Compound & Symmetry & System & Functional & Remark & net magnetization [Bohr magnetons per atom] & experiment \\
\hline
CuAu-type NiPt & - & shear strain of +3% between the [001] and [100] directions & PBEsol & - & 0.46 & unstrained Ni0.5Pt0.5 (alloy, Fm-3m): saturation moment per atom 0.22 μB (average moment per atom) \\
cubic HfMnCoSn & F$\bar{4}$3m & lattice parameters set to TiMnCoSn values & PBEsol & - & 0.00 & - \\
rhombohedral MnPd$_2$Al$_4$ & R$\bar{3}$m & opposite spins on successive (10$\bar{1}$1) layers & HSE06 & - & 0.00 & - \\
orthorhombic BaMn$_3$O$_4$ & Cmmm & - & LDA & - & 1.38 & - \\
PrCuO3 & R-3c & +2.25% shear strain between [11-20] and [0001] & HSE06 & doubtful & 0.40 & - \\
defect chalcopyrite MnGa$_2$Se$_4$ & - & +0.5% strain applied along the [001] axis & TPSS & - & 0.71 & - \\
orthorhombic CoB$_4$O$_7$ & Cmcm & moments aligned ferromagnetically & r2SCANh & - & 0.25 & - \\
ReW3S7Te & P3m1 & - & HSE06+D3(BJ) & - & 0.06 & - \\
trigonal SrRh$_2$O$_6$ & P$\bar{3}$1m & - & r2SCAN-L & - & 0.26 & - \\
orthorhombic IrRhNiAg & Cmm2 & - & optPBE-vdW & - & 0.24 & - \\
Sr3NiN2O & P4/mmm & - & PBEsol & not the ground state & 0.26 & - \\
trigonal Rh$_3$NiGa$_2$ & P$\bar{3}$m1 & -3% [1$\bar{1}$00] uniaxial strain, lateral dimensions fixed & r2SCAN & - & 0.29 & - \\
tetragonal FeGe$_2$ & I4/mcm & - & AM05+SOC & - & 0.36 & - \\
trigonal Ti$_2$VSSe$_5$ & P3m1 & lattice parameters set to Hf$_2$VSSe$_5$ values & TM & - & 0.12 & - \\
monoclinic YbCo$_2$O$_4$ & P2/m & - & PBEsol & 4f moments left out & 0.00 & - \\
hexagonal U$_3$RuRh$_2$Sn$_3$ & P$\bar{6}$ & - & r2SCAN & - & 0.71 & - \\
hexagonal V$_2$CrC$_6$ & P6/mmm & lattice parameters set to V$_2$CrB$_6$ values & LDA & - & 0.00 & - \\
orthorhombic NiPd$_4$In & Cmmm & under 1.5 GPa pressure & HISS & doubtful: it relaxed to a cell whose proportions differ from the given one's by over 8% & 0.17 & - \\
alpha-Co & P6$_3$/mmc & -2.4% [1$\bar{1}$00] uniaxial strain, lateral dimensions fixed & HISS & - & 1.92 & unstrained Co (hcp, P63/mmc): saturation moment per atom 1.7 μB \\
tetragonal CrCo$_4$Ga$_3$ & P4/mmm & - & r2SCAN & - & 0.49 & CoCr0.25Ga0.75 (alloy): saturation moment per atom 0.35 μB (0 K, quenched, bulk magnetic measurements) \\
orthorhombic Mo$_2$ZrSnS$_8$ & Amm2 & - & HSE06+D3(BJ) & - & 0.06 & - \\
TaTi2 & Fd-3m & - & PBEsol & - & 0.49 & - \\
orthorhombic MoCo$_5$ & Cmmm & - & SOGGA & - & 0.71 & - \\
Fe2Co5Ni & I4/mmm & -2% uniaxial strain along [001] & PBEsol & - & 1.68 & - \\
tetragonal Ba$_2$Co$_4$Cu$_2$As$_5$ & I4/mmm & - & PBE & - & 0.00 & - \\
monoclinic CoNi$_2$Pt$_3$Al$_6$ & Pm & lattice parameters set to CoNi$_2$Cu$_3$Al$_6$ values & PBEsol & - & 0.04 & - \\
Ca2MnO3 & Immm & +3.6% uniaxial strain along [010], other dimensions held & LDA & - & 0.00 & - \\
IrCo4Pt2 & R3m & - & BEEF-vdW & - & 1.07 & - \\
tetragonal Co$_2$Pd$_2$GeSi & P4mm & - & HISS & - & 0.65 & - \\
cubic HfZr$_3$Co$_4$Pt$_4$In$_4$ & P$\bar{4}$3m & - & r2SCAN & - & 0.49 & - \\
hexagonal TiPt$_2$CoGe$_2$ & P$\bar{6}$m2 & - & r2SCAN & - & 0.37 & - \\
monoclinic BaGd$_2$S$_3$ & C2/m & lattice parameters set to BaGd$_2$Se$_3$ values & r2SCAN & - & 0.00 & - \\